Calculated properties

hexagonal Br2Pb (P-62m) by r²SCAN+rVV10 → mean atomic volume 29.0 Å^3/atom [experiment: Br2Pb (Pnma): volume = 30.34 Å³/atom (diffraction)]